* CdZnSiO4 (Pmma): PBE volume 11.4 Å3/atom
* ZnMn3O7 (R-3): PBEsol lattice parameter along the a axis 7.507 Å, c 14.31 Å, crystal density 4.882 g/cm³, avg. NN distance rNN 1.874 Å, shortest O–X distance (X in the first shell) 1.844 Å, longest O bond length in the first coordination shell 1.962 Å; vs measured: a = 7.55, c = 14.22 Å (X-ray diffraction)
* Cs2MnS2 (Ibam, no. 72), +1.5% uniaxial strain along [001], other dimensions held: WC largest local spin magnetic moment μ_spin 4.295 μB
* MoWP2Br2 (P-6m2, no. 187): LAK (remark: doubtful: it includes the strain energy of another functional's geometry) heat of formation 0.15 eV atom⁻¹
* Sc2AlN3 (P-3m1), +1.6% uniaxial strain along [0001]: CHGNet 0.3.0+D3(BJ) (machine-learned potential) E(ε) − E(0) 2.371 meV/atom, uniaxial stress σ (positive in tension) 4.521 GPa
* ordered ZnS0.75Te0.25 (Cm, no. 8), at 8 GPa: MACE-MPA-0 (machine-learned potential) volume 20.2 Å3/atom
* hexagonal BN: MACE-MPA-0 (machine-learned potential) (remark: doubtful: it includes the strain energy of another functional's geometry) heat of formation -1.33 eV atom⁻¹; vs measured: formation enthalpy -254.4 kJ/mol (hexagonal, 298 K)
* ordered W0.5Mo0.5S2, 2D sheet, +2.25% biaxial strain in its plane: LDA E_vac − E_VBM 5.99 eV
* FeMo2 (P-3m1, no. 164), P-3m1 order with 42% unlike pairs: PBEsol volume 14.0 Å3/atom
* AlB7N8 (Cmm2, no. 35), -1.5% uniaxial strain along [100]: GFN1-xTB (tight binding) E(ε) − E(0) 4.212 meV/atom, uniaxial stress σ (positive in tension) -8.869 GPa
* Ni3AgZn4 (Cmmm): PET-OMat-S (machine-learned potential) heat of formation -0.18 eV atom⁻¹
* Sn3TiS5Se3 (P3m1, no. 156): rVV10 harmonic mean of the directional hole effective masses 0.211 m₀